DFT results

1. MoPt3Cu2 (P4/mmm), biaxially strained by +0.5% in the (001) plane: r2SCAN-L density of states within about 0.2 eV of the Fermi level 0.627 states/eV per atom, energy relative to the unstrained cell 0.438 meV/atom, mean in-plane stress, positive in tension 1.097 GPa
2. Cu7Cd (Fm-3m): DFT-PBEsol volume 12.3 Å³/atom
3. K4Au2PBi (Amm2), +2% uniaxial deformation along [100]: DFT-HSE06 (remark: doubtful) hole mass (harmonic mean over directions) 1.073 m_e
4. Cu2RhAl3 (P4/mmm), on the lattice of Ru2RhAl3: AM05 density of states within about 0.2 eV of the Fermi level 0.328 states/eV per atom
5. InGa4PSb4 (I-4): evGW0@r2SCAN theoretical band gap 1.03 eV
6. SrY2Te4 (P2/m): DFT-r2SCAN mean electron mass 0.39 m_e
7. ZnSiSbAs (I212121): DFT-PBEsol bulk modulus 64 GPa
8. CoNi2Pd (P4/mmm), cell parameters taken from CoPt2Pd: WC net moment 0.87 μB/atom
9. KYS2 (R-3m): DFT-HSE06 theoretical band gap 3.33 eV; vs measured: KYS2 (R-3m): band gap = 4.01 eV (doped, band edge in photoluminescence excitation)
10. CdMnSi (P4/nmm): OFR2 (remark: doubtful: it includes the strain energy of another functional's geometry) energy of formation -0.03 eV/atom
11. Co3N (P6322), -1% biaxial strain in the (11-20) plane: DFT-PBEsol strain normal to the (11-20) plane 1.018 %
12. Y2NiZn (P21/m): DFT-HSE06 theoretical band gap 0.00 eV
13. SnFI (Pnma): DFT-HSE06 theoretical smallest direct gap 3.141 eV, hole mass (harmonic mean over directions) 0.956 m_e
14. CaPdO3 (P63mc), on the lattice of CaNiO3: DFT-r2SCAN (remark: doubtful) hole mass (harmonic mean over directions) 2.250 m_e
15. TaAg5Zn4 (P4/mmm): DFT-r2SCAN bulk modulus 116 GPa
16. Fe3RhPt2 (P3m1): DFT-r2SCAN density 13.26 g/cm³, mean distance to the nearest neighbour 2.603 Å, lattice constant a 2.696 Å, lattice constant c 13.15 Å, mean distance from the Fe site to its 12 nearest neighbours 2.643 Å